DFT results

According to PW91, tetragonal NbRu (remark: without LO-TO splitting) has a top optical phonon of 147 cm⁻¹.

At the SevenNet-0 (machine-learned potential) level, TiWSi4 (space group Amm2) (remark: without LO-TO splitting) shows a top optical phonon of 354 cm⁻¹.

According to PET-MAD-S 1.6 (machine-learned potential), Al2AsSb (space group P-4m2) (uniaxial ε_[110] = +2%, ε⊥ = 0) (remark: without LO-TO splitting) has a top optical phonon of 350 cm⁻¹.

At the PET-OMAD-S+D3(BJ) (machine-learned potential) level, a sheet of BiSbTe3 (+1.5% biaxial strain in its plane) (remark: without LO-TO splitting) shows a top optical phonon of 174 cm⁻¹.

According to GGA-PBEsol, InGaSb2 (space group P3m1) (remark: without LO-TO splitting) has a top optical phonon of 204 cm⁻¹.

At the PET-OMat-S (machine-learned potential) level, CrZrCN (space group P4/mmm) (remark: not the ground state; without LO-TO splitting) shows a top optical phonon of 598 cm⁻¹.

According to GGA-PBEsol, 3C-carborundum ((001) in-plane biaxial strain of +4.5%, no out-of-plane cell relaxation) (remark: without LO-TO splitting) has a top optical phonon of 710 cm⁻¹. Experiment gives unstrained SiC (3C (zinc blende), F-43m) a highest zone-centre phonon of 797.5 cm⁻¹ (292 K, FTIR reflectance).

At the GGA-PBEsol level, AlBN2 (space group P-4m2) (applied [100]–[001] shear of +3.6%) (remark: without LO-TO splitting) shows a top optical phonon of 942 cm⁻¹.